BiAg16Ca4Sb3 (P-43m, No. 215) by OFR2 => atomic volume 20.5 A^3/atom
Ti2Hf4Si3Ge (Cm, No. 8) by MACE-MPA-0 (machine-learned potential) => atomic volume 17.6 A^3/atom
KCl (potassium chloride) by AM05 => atomic volume 32.2 A^3/atom; vs experiment: volume = 30.94 Å³/atom (diffraction)
Hf4SbAs2P (P-6m2, No. 187) by MACE-MPA-0 (machine-learned potential) => atomic volume 20.3 A^3/atom
RhNi2Te6 (P-31m) by r2SCAN meta-GGA => atomic volume 24.2 A^3/atom
Al4GaP4As (Cm, No. 8) by HSE06 hybrid DFT => atomic volume 20.9 A^3/atom
MgCaGe4O10 (Pmc21, No. 26) by rigid-ion Morse (force field) => atomic volume 10.7 A^3/atom
Ni8Pt2Fe5Mn (P1, No. 1) by DFT (PBEsol) => atomic volume 11.4 A^3/atom
Cu4Y3SiGe3 (Imm2, No. 44) by r2SCAN meta-GGA => atomic volume 17.3 A^3/atom
MoW2Ge2Si4 (Fmm2, No. 42) by rSCAN => atomic volume 13.9 A^3/atom
SnC (C2/m) by r2SCAN meta-GGA => atomic volume 16.8 A^3/atom
PdAsO4 (I41md, No. 109) by r²SCAN+D3(BJ)-ATM => atomic volume 10.4 A^3/atom
Pt5Rh (P4/mmm, No. 123) by r2SCAN meta-GGA => atomic volume 15.0 A^3/atom
Ni5Co (P2/m, No. 10) by DFT (PBEsol) => atomic volume 10.4 A^3/atom
Co4P4Te3Se (Pc, No. 7) by DFT (PBEsol) => atomic volume 15.8 A^3/atom
AlZn2SrSi (C2, No. 5) by DFT (PBEsol) => atomic volume 19.1 A^3/atom
SnBaSO2 (P4/mmm, No. 123) by r2SCAN meta-GGA => atomic volume 17.9 A^3/atom
Zn4CdSeS3Te (C2, No. 5) by Stillinger-Weber (force field) => atomic volume 23.2 A^3/atom
Ni6MgGe6 (P6/mmm, No. 191) by PET-OMat-S (machine-learned potential) => atomic volume 13.6 A^3/atom
Cs5AuBr4 (I4/mmm) by MACE-MPA-0 (machine-learned potential) => atomic volume 49.2 A^3/atom
Fe3Ta2Zr (P4/mmm, No. 123) by DFT (PBEsol) => atomic volume 14.4 A^3/atom
alpha-cristobalite BeF2 (P41212) by HSE06 hybrid DFT => atomic volume 13.1 A^3/atom; vs experiment: BeF2 (P6222): volume = 12.43 Å³/atom (diffraction)
HfSn2S2Te3Se (P1) by rVV10 => atomic volume 29.3 A^3/atom
Nb5Ta (F-43m, No. 216) by DFT (PBEsol) => atomic volume 18.1 A^3/atom
TaTe4 (tantalum tetratelluride) (P4/mcc, No. 124) by SCAN => atomic volume 29.6 A^3/atom; vs experiment: TaTe4 (P4cc): volume = 28.89 Å³/atom (diffraction)
Y6MnSn2 (P-62m) by DFT (PBEsol) => atomic volume 26.7 A^3/atom
Zn5HgSe6 (P1) by r²SCAN+D3(BJ) => atomic volume 21.1 A^3/atom
Mg3S2Se (Immm, No. 71) by HSE06 hybrid DFT => atomic volume 18.5 A^3/atom
Zn2CuRu (R-3m, No. 166) by SevenNet-l3i5 (machine-learned potential) => atomic volume 13.8 A^3/atom
MoSSe (Pnnm, No. 58) by rev-vdW-DF2 => atomic volume 19.2 A^3/atom
Tl2O (thallium(I) oxide) (R-3m, No. 166) by PET-MAD-S 1.6+D3(BJ) (machine-learned potential) => atomic volume 23.0 A^3/atom; vs experiment: volume = 22.51 Å³/atom (diffraction)
Zn2Ge2P3Sb (C2) by HSE06 hybrid DFT => atomic volume 22.0 A^3/atom